Simulation summary

DFT-HSE06 predicts that a SnZnAsSb(010) slab in No. 9 (t$_{film}$ = 4.3 Å) has an ionization energy of 5.27 eV.

HISS+SOC gives a Rb$_4$CsBr$_5$(100) slab in No. 139 (t$_{film}$ = 9.8 Å) an ionization energy of 6.50 eV.

HSE03 predicts that a ZnCd$_2$SeTe$_2$(010) slab in No. 8 (t$_{film}$ = 6.6 Å) has an ionization energy of 5.80 eV.

DFT-r2SCAN gives the (100) surface of HgS in Pmmn (4.2 Å film) an ionization energy of 6.11 eV. When HgS (phase not stated) is measured, the ionisation energy is 5.9 eV (photoelectric threshold).

DFT-HSE06 predicts that a Ca$_2$RaSb$_2$(10$\bar{1}$1) slab in No. 164 (t$_{film}$ = 11.9 Å) has an ionization energy of 3.75 eV.

DFT-r2SCAN gives an ilmenite-type calcium stannate(10$\bar{1}$1) slab (t$_{film}$ = 9.1 Å) an ionization energy of 5.23 eV. Measurements on CaSnO3 (Pnma) find an ionisation energy of 8.305 eV (film, 12 nm, in situ UPS).

r2SCAN+rVV10 gives a W$_2$SrO$_6$(010) slab in No. 12 (t$_{film}$ = 8.8 Å) an ionization energy of 6.16 eV.

WC predicts that a HgTl$_2$SiSe$_4$(100) slab in No. 121 (t$_{film}$ = 11.9 Å) has an ionization energy of 5.37 eV.